With rMS-RPBEl, we obtain for Ti2IrCo5 (space group Amm2) an atomic volume of 12 Å3/atom.
Calculations on Al (space group Im-3m) with PET-MAD-S 1.6 (machine-learned potential) yield an atomic volume of 16 Å3/atom. Measurements on Al (Fm-3m) find a volume of 16.41 Å³/atom (diffraction).
Calculations on SnV3C2 (space group P6_3/mmc, #194) with r2SCAN+rVV10 yield an atomic volume of 12 Å3/atom.
Calculations on ordered ZrAl0.5In0.5 (space group I4/mmm, #139) with MACE-MPA-0 (machine-learned potential) yield a shear modulus (VRH average) of 45.71 GPa, a Young's modulus E in the Hill approximation of 118.7 GPa, a C11 of 124.2 GPa, a C12 of 84.28 GPa, a C13 of 78.34 GPa and a C33 of 155.3 GPa.
With MEAM (force field), we obtain for Fe2Co (space group C2/m) an atomic volume of 12 Å3/atom.
With vdW-DF-C09, we obtain for ordered BaGe1.5Sn0.5 (space group Pmm2, #25) (remark: doubtful: it includes the strain energy of another functional's geometry) a ΔHf of -0.6 eV atom⁻¹.
Calculations on Pd3CdMgSi (space group R3m, #160) with vdW-DF3-opt2 yield a density of states within about 0.2 eV of the Fermi energy of 0.215 states/eV per atom.
With DFT-LDA, we obtain for ordered Mg0.5Hg0.5Te (space group P-4m2, #115) a calculated Eg of 0.6 eV.
Calculations on Ruddlesden-Popper Sr2TiO4 (space group I4/mmm) (+1.2% shear strain between [110] and [001]) with r2SCAN+D3(BJ)-ATM yield a calculated Eg of 2.4 eV. Experimentally, unstrained Sr2TiO4 (Ruddlesden-Popper n=1 layered perovskite, tetragonal, I4/mmm) has a band gap of 3.33 eV (powder, UV-Vis diffuse reflectance).
With DFT (PBEsol), we obtain for GaAl2Zn3Ir6 (space group Immm, #71) (sheared by +3.6% between the [001] and [010] axes) (remark: without LO-TO splitting) a highest-frequency Γ mode without LO–TO splitting of 352 cm^-1.
Calculations on CuPb2O2F2 (space group I4/mmm, #139) with r2SCAN meta-GGA yield an atomic volume of 15 Å3/atom.
With PET-OMat-S+D3(BJ) (machine-learned potential), we obtain for AsPTe3 (space group Cm) a ΔHf of 0.1 eV atom⁻¹.